Simulation summary

compound  symmetry  system  experimental value  method  remark  result
orthorhombic ReTiMo2Te8  Pmm2  -  -  DFT-HSE06  doubtful: the cells may be in different spin or electronic states, so their differences needn't come from the stated change  D(E) averaged from about 0.4 eV below to about 0.4 eV above EF 0.256 states/eV per atom; spin polarisation of the electronic states near the Fermi level 10.54 %; maximum atom-resolved spin moment 0.642 μB
tetragonal In2Si  I4/mcm  using the In2Al cell parameters  -  DFT-HSE06  without LO-TO splitting  highest optical phonon frequency at Γ 158 cm-1
tetragonal Au6Cu  P4/mmm  -  -  SevenNet-l3i5 (machine-learned potential)  -  C11 122.6 GPa; C12 129.2 GPa; C13 105.8 GPa; C33 140.9 GPa; C44 31.03 GPa
triclinic MgBeSn2P2As2  P1  -  -  PET-OMat-S (machine-learned potential)  -  ΔHf -0.24 eV per atom
tetragonal Sr2Fe2OSe2F2  I4/mmm  at p = 4 GPa  -  DFT-r2SCAN  -  maximum atom-resolved spin moment 3.417 μB
3R-niobium disulfide  R3m  shear strain of +4.5% between the [11-20] and [0001] directions  -  optB88-vdW  -  D(E) averaged from about 0.2 eV below to about 0.2 eV above EF 0.986 states/eV per atom; mean Fermi speed 2.107 10⁵ m/s; E(ε) − E(0) 1.254 meV atom⁻¹; tangential stress 0.437 GPa
hexagonal HfPtGa  P-6m2  -  -  SCAN+rVV10  -  ΔHf -1.07 eV per atom
Hf2SnSSe5  P3m1  -  -  PET-OMAD-S+D3(BJ) (machine-learned potential)  -  ΔHf -1.05 eV per atom
CaHe2HfF6  Fm-3m  -  -  DFT-PBEsol  without LO-TO splitting  highest optical phonon frequency at Γ 627 cm-1
orthorhombic ordered Ta0.75Nb0.25N  Pmm2  -  -  DFT-PBEsol  -  unit cell dimension a 2.927 Å; b-axis lattice constant 5.736 Å; cell length c 5.069 Å; calculated density 13.50 g/cm³; average nearest-neighbor distance ⟨dNN⟩ 2.211 Å
TiSe2  Pbcn  -  TiSe2 (P-3m1): volume 21.80 Å³/atom (diffraction)  GFN1-xTB (tight binding)  doubtful: it relaxed to a cell whose proportions differ from the given one's by over 8%  mean atomic volume 19.9 A^3/atom
monoclinic Pd5AuAg2  P2/m  -  -  DFT (LDA)  -  mean atomic volume 14.8 A^3/atom
Ni5AgSn2  Amm2  -  -  MACE-MPA-0 (machine-learned potential)  -  ΔHf -0.07 eV per atom
tetragonal Ag2ZnSiO4  I-42m  -  -  DD-r2SCANH  -  calculated minimum direct band gap 3.299 eV
triclinic Fe2AsPTe2  P-1  -  -  DFT-HSE06  -  calculated density 7.723 g/cm³; average nearest-neighbor distance ⟨dNN⟩ 2.353 Å; unit cell dimension a 6.022 Å; b-axis lattice constant 6.075 Å; cell length c 6.085 Å; average distance between P and its 3 nearest neighbours 2.238 Å
hexagonal V4AuC2S  P-6m2  -  -  WC  -  D(E) averaged from about 0.2 eV below to about 0.2 eV above EF 0.693 states/eV per atom